Calculated properties

SiSe2 (C2/c) | HSE06 hybrid DFT | V/N: 26.0 Å³ per atom; vs observed: SiSe2 (Ibam): volume = 28.28 Å³/atom (diffraction)
Al4CuMn3 (Pmmm) | SevenNet-l3i5 (machine-learned potential) | lowest zone-centre optic mode frequency (negative when imaginary): 41.81 cm-1
Ni2Pt3Fe (P1), P1 order | EAM (force field) | G_Hill: 50.06 GPa | Hill-averaged Young's modulus: 139.0 GPa | max. Γ phonon freq. (computed cell): 254.5 cm-1 | ΔE relative to the C2/m configuration: -1.508 meV atom⁻¹ | Hill-averaged Poisson ratio: 0.388 | longitudinal acoustic velocity (polycrystalline average): 4.069 km/s
Al2Pd5U (I4/mmm) | HISS | DOS near EF (about ±0.2 eV): 0.202 states/eV per atom | DOS spin polarization near EF: 0.84 % | maximum local spin moment: 1.922 μB
Ca4Cd2As2BiSb (Cm) | PET-OMAD-S+D3(BJ) (machine-learned potential) | lowest zone-centre optic mode frequency (negative when imaginary): 46.62 cm-1
Ca2MgAg4In3 (P-4m2) | r2SCAN+rVV10 | formation energy per atom: -0.26 eV per atom
Ga2CuAg2 (C2/m) | r2SCAN meta-GGA | V/N: 15.6 Å³ per atom
Ga2As2Se3Te3 (P2/m) | r2SCAN meta-GGA | DOS near EF (about ±0.2 eV): 0.343 states/eV per atom
BiPSe3 (P2_1/m) | r2SCAN meta-GGA | mean bond length between the P site and its 6 nearest neighbours: 2.715 angstrom
C12H12N2Te2 (P-1) | r2SCAN+D3(BJ) | hole effective mass mh* harmonically averaged over directions: 1.282 m_e
Mn2Co2Al7 (C2/m), +2% biaxial strain in the (001) plane | PBEsol+DMFT | largest lasting magnetic moment of any d shell in the paramagnetic regime: 1.827 μB | largest instantaneous d-shell moment m_inst: 2.533 μB
C4H10N2Se4 (P21/c) | r2SCAN meta-GGA (remark: doubtful: it includes the strain energy of another functional's geometry) | formation energy per atom: -0.04 eV per atom